compound, symmetry, system, functional, remark, result, lab value
SnGeO4, F-43m, -, HSE06 hybrid DFT, -, calculated VBM–CBM gap 3.62 eV, -
ordered GaTe₀.₅Se₀.₅, -, freestanding sheet, PBEsol+D3(BJ), doubtful, ionization energy 5.43 eV, -
Au₂CuIn, Pmm2, on the lattice of Au2AgIn, DFT (PBEsol), -, avg. NN distance rNN 2.834 angstrom; average distance from the Cu site to its 12 nearest neighbors 2.955 angstrom, -
AlGaMnS₄, -, "freestanding sheet, +3% uniaxial strain in its plane, at right angles to a shortest lattice vector", MACE-MPA-0 (machine-learned potential), -, elastic strain energy 3.803 meV per atom; 2D uniaxial stress σ (positive in tension) 2.293 N/m, -
C₃HfMoTa, C2/c, +2% uniaxial strain along [010], DFT (PBE), -, volume per atom 11.4 Å³/atom, -
CoNi2Sn6, P-3m1, -, DFT (PBE), -, formation energy -0.14 eV per atom, -
ordered Mg₀.₃₇₅Hg₀.₃₇₅Zn₀.₂₅Se, Cmm2, -, HSE06 hybrid DFT, -, calculated minimum vertical band gap 1.581 eV, -
GeSb2SeTe3, -, sheet, rSCAN, doubtful, electron affinity 4.93 eV, -
FeTe₂Zr₆, P6̄2m, +1.5% biaxial strain in the (0001) plane, MS2, -, DOS near EF (about ±0.2 eV) 0.711 states/eV per atom, -
In7AlN8, P-42m, -, PET-OMat-S (machine-learned potential), -, formation energy -0.13 eV per atom, -
CNb₆P₅, P2/m, -, DFT (PBEsol), -, DOS near EF (about ±0.4 eV) 0.565 states/eV per atom, -
Ta5Nb5Si6, I-4, -, MACE-MPA-0 (machine-learned potential), -, volume per atom 16.0 Å³/atom, -
Ba3Mn2O8, R-3m, -, WC, -, average electron effective mass 1.63 m_e, -
B₆N₅P, P6̄2m, at 1.5 GPa, rev-vdW-DF2, -, volume per atom 9.6 Å³/atom, -
cadmium dolomite (Mg₀.₅Cd₀.₅CO₃), -, +3.6% shear strain between [1-100] and [0001], DFT (PBE), -, total (electronic + ionic) dielectric constant 8.4, -
ordered InAs₀.₅Sb₀.₅, P3m1, on the lattice of In2PSb, DFT-LDA, -, calculated VBM–CBM gap 0.00 eV, "InAs0.5Sb0.5 (alloy, zinc blende, F-43m): band gap 0.11 eV (film, 5 K, magneto-infrared transmission)"
W2HfVS8, Pmm2, -, PBE+D3(BJ), -, calculated density 6.549 g/cm³; avg. NN distance rNN 2.405 angstrom; unit cell dimension a 3.219 angstrom; b 11.92 angstrom; cell length c 5.640 angstrom; average distance from the Hf site to its 6 nearest neighbors 2.499 angstrom, -
NbSiC2, P3m1, -, PET-OMat-S (machine-learned potential), -, bulk modulus K 186 GPa, -
I₄NaSc, -, freestanding sheet, DFT (PBEsol), -, ionization energy 6.09 eV, -
GeSc2Te4, I-4m2, +1.6% biaxial strain in the (001) plane, DFT (PBEsol), -, calculated VBM–CBM gap 0.15 eV, -
AlBN₂, Pmm2, at 3 GPa, DFT-LDA, -, calculated VBM–CBM gap 2.50 eV, -
Ge₄PbSi₂Sn, I4̄, +1% biaxial strain in the (001) plane, HSE06 hybrid DFT, -, calculated minimum vertical band gap 0.417 eV, -
O₃PdSr₂, Immm, "+3.6% biaxial strain in the (001) plane, other dimensions held", PET-OMat-S (machine-learned potential), -, elastic strain energy 26.07 meV per atom; mean in-plane stress σ∥ (positive = tensile) 6.733 GPa, -
Hg2SSe, P3m1, -, r2SCAN meta-GGA, -, volume per atom 27.9 Å³/atom, -
N₄NbTiV₂, P3m1, -3% biaxial strain in the (0001) plane, DFT (PBEsol), -, unit cell dimension a 3.364 angstrom; cell length c 8.377 angstrom; calculated density 6.040 g/cm³; avg. NN distance rNN 1.943 angstrom; shortest bond length from V to its first coordination sphere 1.942 angstrom; longest center-to-vertex distance in the V coordination polyhedron 2.155 angstrom, -
GaO₆Sc₃, R3, -, PBE0, -, calculated VBM–CBM gap 6.82 eV, -
AlCHfW, R3m, on the lattice of WTiCAl, DFT (PBE), -, lowest ω_opt(Γ) (< 0 if imaginary) 130.8 cm⁻¹, -
C₂VZr, P4/mmm, +1.5% biaxial strain in the (001) plane, r2SCAN meta-GGA, -, volume per atom 11.4 Å³/atom, -
Gd₂P₃Zn₂, C2/m, -, PBE+U, -, highest spin magnetic moment among all atomic sites 7.010 μ_B, -
ordered NaBr₀.₇₅Cl₀.₂₅, Pm3̄m, at 2 GPa, GW (G0W0@PBEsol), -, calculated VBM–CBM gap 7.17 eV, -
KEuPd5Cu5, Cmm2, -, revPBE+U, -, volume per atom 18.1 Å³/atom, -
In2GaAl2Sb5, Cm, -, DFT (PBE), -, volume per atom 32.5 Å³/atom, -